Calculated properties

At the HSE level, Rh<sub>2</sub>TaMg in P4/mmm shows a density of states N(E) averaged over approximately E<sub>F</sub> ± 0.4 eV of 0.503 states/eV per atom.
According to GGA-PBEsol, a neutral N interstitial in Mg9In2Sn in P4/mmm (24-atom cell) has a density of states N(E) averaged over approximately E<sub>F</sub> ± 0.4 eV of 0.401 states/eV per atom.
At the HISS level, AuTi<sub>4</sub>C<sub>2</sub>As in P-6m2 shows a density of states N(E) averaged over approximately E<sub>F</sub> ± 0.4 eV of 0.464 states/eV per atom.
At the AM05 level, Ni<sub>4</sub>PtCo<sub>2</sub>Fe in Pmmm shows a density of states N(E) averaged over approximately E<sub>F</sub> ± 0.4 eV of 1.180 states/eV per atom, a spin polarization near the Fermi level of -56.07 % and a max. atomic spin moment m<sub>s</sub> of 2.657 μ_B.
According to r²SCAN, Al substituting for Ge (4-fold site) in Sr2AgGa4Ge3 in C222 (1 in 9) has a density of states N(E) averaged over approximately E<sub>F</sub> ± 0.4 eV of 0.274 states/eV per atom.
At the HSE level, palladium-site platinum (site 1 of 4) in Pd<sub>9</sub>Hf<sub>2</sub>La in P4/mmm (1/18 substitution) shows a density of states N(E) averaged over approximately E<sub>F</sub> ± 0.4 eV of 0.107 states/eV per atom.
At the GGA-PBEsol level, SnAgF<sub>6</sub> in P-1 shows a density of states N(E) averaged over approximately E<sub>F</sub> ± 0.4 eV of 0.422 states/eV per atom.
At the mBEEF level, RuPtGa2 in P4/mmm shows a density of states N(E) averaged over approximately E<sub>F</sub> ± 0.4 eV of 0.272 states/eV per atom.
At the r²SCAN level, Rh3GeBi2 in Cm shows a density of states N(E) averaged over approximately E<sub>F</sub> ± 0.4 eV of 0.507 states/eV per atom.
At the SG4 level, hcp Cu (with +1.5% equibiaxial strain applied parallel to (0001)) shows a density of states N(E) averaged over approximately E<sub>F</sub> ± 0.4 eV of 0.326 states/eV per atom.
At the HSE level, a neutral scandium-on-iridium antisite defect in CuIr<sub>2</sub>Sc<sub>3</sub> in P4/mmm (24-atom simulation cell) shows a density of states N(E) averaged over approximately E<sub>F</sub> ± 0.4 eV of 0.390 states/eV per atom.
At the r²SCAN level, NiPt in C2/m shows a density of states N(E) averaged over approximately E<sub>F</sub> ± 0.4 eV of 1.055 states/eV per atom, a spin polarization near the Fermi level of -56.27 % and a max. atomic spin moment m<sub>s</sub> of 0.939 μ_B. Experimentally, Ni0.5Pt0.5 (alloy, Fm-3m) has an ordered moment of 0.28 μB (for Ni, magnetic diffuse neutron scattering).